DFT results

* orthorhombic SnSi2Ge3 in Imm2: GGA-PBEsol ΔEf 0.04 eV/atom
* orthorhombic MgZnO2 in Pmmn: PBEsol on HSE06 bands + spin-orbit coupling electron mobility averaged over all directions at room temperature 240.1 cm² V⁻¹ s⁻¹
* rhombohedral NbW3S8 in R-3m: GFN1-xTB (tight binding) bulk modulus B 53 GPa
* La3Zn in P4/mmm: PET-OMat-S (machine-learned potential) ΔEf -0.16 eV/atom
* monoclinic Nb2Ta in C2/m: DFT-LDA density of electronic states g(E) within roughly 0.2 eV on either side of the Fermi level 1.380 states/eV per atom, mean Fermi speed 4.848 10⁵ m/s
* tetragonal LaRu2GeP in I4mm, biaxially strained by -1% in the (001) plane: GGA-PBEsol calculated electronic band gap 0.00 eV
* hexagonal KAlSi in P-6m2: r2SCAN0 calculated lowest direct bandgap 1.735 eV
* tetragonal CuGaI4 in I-4, under 0.5 GPa pressure: GGA-PBEsol V/N 33.8 Å³ per atom; vs lab value: CuGaI4 (I-4) at ambient pressure: volume = 35.91 Å³/atom (diffraction)
* rhombohedral NbTa2C2 in R-3m: GGA-PBEsol stiffness matrix element C33 508.6 GPa, stiffness matrix element C44 165.5 GPa, ν (Hill average) 0.245, aggregate compressional wave velocity VP 6.358 km s⁻¹, polycrystalline transverse sound velocity 3.693 km s⁻¹, Debye temperature from elastic wave velocities 524.5 K
* monoclinic YSeO3F in P21/m: r2SCAN meta-GGA V/N 16.7 Å³ per atom
* cubic niobium-three-tin, +2% uniaxial strain parallel to [111]: MACE-MPA-0 (machine-learned potential) V/N 19.2 Å³ per atom; vs lab value: unstrained Nb3Sn (Pm-3n): volume = 18.64 Å³/atom (diffraction)
* trigonal Hf2S3Te in P3m1: rVV10 stiffness matrix element C33 39.77 GPa, stiffness matrix element C44 6.45 GPa, ν (Hill average) 0.275
* Hf2Nb5 in R-3m: MACE-MPA-0 (machine-learned potential) V/N 19.3 Å³ per atom
* Ge5SiN8 in F-43m: HSE12s calculated lowest direct bandgap 3.442 eV
* wurtzite cadmium monosulfide in P63mc, -2% uniaxial strain parallel to [11-20]: r2SCAN meta-GGA V/N 25.3 Å³ per atom; vs lab value: unstrained CdS (P63mc): volume = 25.12 Å³/atom (diffraction)
* orthorhombic TiTa2B4 in Immm: HSEsol calculated electronic band gap 0.00 eV